Formula; Space group; System; experiment; Theory; Remark; Result
PbZrO₃; I4/mcm, No. 140; -; -; HSE06@PBE; -; theoretical E_g 3.09 eV
cubic PbVO₃; -; NM calculation; -; PBE; -; "a-axis length 3.898 angstrom; mass per unit volume 8.585 g/cm^3; average nearest-neighbour interatomic distance 2.110 angstrom"
LaAlO₃; Imma, No. 74; under biaxial strain of -2% in the (001) plane; -; PBE+D3; -; m_h* (harmonic average over directions) 0.989 m0
NbAs; I4₁md, No. 109; under biaxial strain of -1% in the (001) plane; -; PET-OMAD-S (machine-learned potential); -; "strain energy per atom 2.785 meV/atom; mean in-plane stress (negative in compression) -2.619 GPa"
ordered WTiSe₀.₅S₀.₅Te₃; Pm, No. 6; under biaxial strain of +1.5% in the (001) plane; -; rev-vdW-DF2; -; "a-axis length 6.203 angstrom; b lattice parameter 3.571 angstrom; unit-cell edge length c 13.73 angstrom; mass per unit volume 7.321 g/cm^3; average nearest-neighbour interatomic distance 2.625 angstrom; shortest Te nearest-neighbour distance 2.745 angstrom"
ordered MoS₀.₂₅Se₁.₇₅; P3m1, No. 156; under biaxial strain of +1% in the (0001) plane; -; GFN1-xTB (tight binding); -; m_h* (harmonic average over directions) 2.173 m0
ordered Pb₃Hg₀.₅Zn₀.₅Te₄; P2/m, No. 10; -; -; optB88-vdW; -; average electron effective mass 0.14 m0
PdMnSbBi; P3m1, No. 156; -; -; PET-OMat-S (machine-learned potential); -; volume 22.1 Å³ per atom
NiO2; -; sheet; -; SCAN; -; VBM depth below vacuum 9.08 eV
HfAg₃; P6₃/mmc, No. 194; with the lattice vectors of HfPd₃; -; r²SCAN; -; N(E) within ~0.4 eV of E_F 0.863 states/eV per atom
LiCaSb; P4/nmm, No. 129; -; -; r²SCAN; without LO-TO splitting; maximum zone-center phonon frequency (no LO-TO splitting) 375 1/cm
NiAs-type CrTe; -; +2% biaxial strain in (0001), no Poisson relaxation; unstrained CrTe (NiAs type, P63/mmc): ordered moment 2.45 μB (for Cr); r²SCAN; not the ground state; "N(E) within ~0.2 eV of E_F 1.136 states/eV per atom; mean Fermi speed 3.123 10⁵ m/s; largest on-site spin moment 3.780 μ_B"
AgFeC2O6; R-3; -2% uniaxial strain along [0001]; -; revPBE; not the ground state; largest on-site spin moment 4.046 μ_B
Bi₈Te₉; R3̄m, No. 166; under biaxial strain of +2.25% in the (0001) plane; unstrained Bi8Te9 (R-3m): volume 34.02 Å³/atom (diffraction); PET-MAD-S 1.6+D3(BJ) (machine-learned potential); -; volume 35.3 Å³ per atom
Li₂PbMgP₂O₈; P3̄, No. 147; -; -; SevenNet-0 (machine-learned potential); -; "elastic constant C44 44.94 GPa; isotropic Poisson ratio (VRH) 0.283; aggregate compressional wave velocity V_P 5.528 km/s; polycrystalline transverse sound velocity 3.040 km/s; elastic Debye temperature θ_D 450.9 K"
ordered Hg₀.₅Zn₀.₅Br₂; -; free-standing 2D crystal, with the lattice vectors of CdZnBr₄; -; PBEsol; -; VBM depth below vacuum 6.67 eV
MoSTe; F4̄3m, No. 216; -; -; PBE+SOC; -; theoretical E_g 0.00 eV
hexagonal-diamond Ge; P6₃/mmc, No. 194; -; -; LDA; -; lowest zone-center optical phonon frequency (negative if imaginary) 47.15 1/cm
SnCd₃Br₈; P6̄m2, No. 187; -; -; LDA; without LO-TO splitting; maximum zone-center phonon frequency (no LO-TO splitting) 211 1/cm
CuPt-ordered Ga₀.₅Al₀.₅As; -; uniaxial [11̄00] strain of +3%; -; LDA; -; volume 22.6 Å³ per atom
CsTlI₂; P4/mmm, No. 123; -; -; PBE; -; bulk modulus 13 GPa
RuCu; P6̄m2, No. 187; -; -; PBEsol; -; lowest zone-center optical phonon frequency (negative if imaginary) 127.0 1/cm
NbPt₂Se₆; P3̄m1, No. 164; +1.8% shear, axes [11̄00] and [0001]; -; GFN1-xTB (tight binding); -; "N(E) within ~0.2 eV of E_F 1.035 states/eV per atom; strain energy per atom -13.98 meV/atom; shear stress -1.035 GPa"
B2 TiCo; Pm3̄m, No. 221; -; bulk modulus 154 GPa; PET-OMat-S (machine-learned potential); -; bulk modulus 147 GPa